Computed values

| Crystal | Symmetry | Case | Method | Volume per atom [A^3/atom] | experiment |
|---|---|---|---|---|---|
| HfNb3O8 | P-4m2, no. 115 | at 12 gigapascals | PBE | 11.9 | - |
| PbSiGe2 | P3m1 | -0.75% uniaxial strain along [11-20] | PBEsol | 25.9 | - |
| CSi7 | Amm2, no. 38 | at 1.5 gigapascals | PET-OMat-S (machine-learned potential) | 17.3 | - |
| La2MnAlO6 | P4/mmm | at 8 GPa | PET-OMat-S (machine-learned potential) | 11.1 | - |
| ordered Hf0.75Zr0.25O2 | P-42m, no. 111 | (001) biaxial strain, ε = -2.4% | PBEsol | 10.5 | - |
| TbCoGa2Al2 | Cmcm | - | PBE | 17.2 | - |
| SrZrO3 | P4/mbm, no. 127 | - | r2SCAN | 14.0 | SrZrO3 (Pnma): volume 13.79 Å³/atom (diffraction) |
| ordered Mo0.5W0.5TiO4 | Cm, no. 8 | - | PET-MAD-S 1.6 (machine-learned potential) | 12.2 | - |